Calculated properties

Mg2Zn2Te3Se (space group R3m) by r2SCAN+SOC (remark: doubtful: it includes the strain energy of another functional's geometry) → formation energy from the elements -0.82 eV/atom
θ-Al2O3, (100) facet, 22.9 Å thick by PBEsol → ionization potential 6.81 eV
B3 ZnO by PBE → volume 12.3 A^3/atom; vs measured: ZnO (P63mc): volume 11.90 Å³/atom (293 K, diffraction)
HgZnS2 (space group P63mc), (10-10) surface, 6.8 Å film by r2SCAN → computed band gap Eg 1.29 eV
Ge3Sn2SiN8 (space group C2) by PET-MAD-S 1.6 (machine-learned potential) → volume 12.1 A^3/atom
MgS (space group P6_3mc), (10-10) facet, 7.0 Å thick by PBEsol → E_vac − E_CBM 3.91 eV
BiSb3SeTe5 (space group Cm), neutral point defect Va_Sb (site 2 of 3), 30-atom cell, chemical potentials of the pure elements by LDA (remark: doubtful: it includes the strain energy of another functional's geometry) → E_f 2.15 eV
CaF2-type CoSi2 by PBEsol → volume 12.5 A^3/atom; vs measured: volume 12.87 Å³/atom (diffraction)
Bi2Al4O9 (space group Pbam), point defect F_O (site 4 of 4), 1 of 18 replaced by PBEsol+D3(BJ) → computed width of the largest electronic gap close to EF 2.202 eV, computed occupied-unoccupied gap 0.000 eV
A15 Zr3Au by PBE → a 5.523 Å; vs measured: a = 5.482 Å (A15)
CsRbPtCl6 (space group F-43m), (110) facet, 14.7 Å thick by PET-OMat-S (machine-learned potential) → surface energy γ 0.08 J/m2
B3 AlP, (110) facet, 3.9 Å thick by PBEsol → average nearest-neighbor distance ⟨dNN⟩ 2.292 Å, height difference between the highest and lowest nuclei in the film 2.305 Å, separation of the closest pair of atoms 2.292 Å
MoSe2, isolated sheet by LDA → E_vac − E_CBM 4.16 eV
Nb2WMoS8 (space group Pmm2), point defect Ta_Mo, 1 of 4 replaced by vdW-DF2 (remark: doubtful: it includes the strain energy of another functional's geometry) → energy of substitution -0.78 eV
ZnSnN2 (space group P3m1), (11-20) facet, 6.8 Å thick by HSE06 → E_vac − E_CBM 5.02 eV
low cristobalite (SiO2), (001) facet, 5.1 Å thick by HSE06@PBE → computed Eg (direct) 5.384 eV; vs measured: bulk SiO2 (P42/mnm): optical gap 8.75 eV (single crystal, 290 K, optical absorption threshold)